Ti2PtNi2, thin (100)-oriented layer, thickness ≈ 10 Å, indices referred to the ordered cell / DFT-PBEsol / lattice constant a 2.916 Å / b-axis lattice constant 6.724 Å / ⟨d_NN⟩ 2.438 Å / separation of the outermost nuclei along the surface normal 8.591 Å
alpha-lanthanum metaborate / DFT-HSE06 / lattice constant a 9.973 Å / b-axis lattice constant 8.169 Å / cell length c 6.535 Å; vs experimental value: b = 8.165 Å (single crystal, single-crystal X-ray diffraction, on the paper's own axes)
Co4Ni [I4/m] / DFT-r2SCAN / lattice constant a 5.512 Å / cell length c 3.523 Å / mass density 9.136 g/cm^3 / ⟨d_NN⟩ 2.459 Å / average distance between Co and its 12 nearest neighbours 2.474 Å
Nb2WMo3 [Cmmm] / DFT-r2SCAN / lattice constant a 4.525 Å / b-axis lattice constant 13.56 Å / cell length c 6.396 Å